formula; symmetry; functional; result; lab value
SiGeP2O; P21; HSE06@PBE; calculated smallest direct gap 2.204 eV; -
cubic Ag2O; -; HSEsol; calculated smallest direct gap 1.190 eV; band gap = 1.2 eV (approximate value)
Cu3Ni3Sn2; #6; GGA-PBE; "shortest distance from Cu to its first shell of neighbours 2.548 Å; longest distance from Cu to its first shell of neighbours 2.799 Å"; -
NaO3P; #167; MACE-MPA-0+D3(BJ) (machine-learned potential); volume 8.2 Å³ per atom; NaO3P (P21/c): volume = 13.12 Å³/atom (diffraction)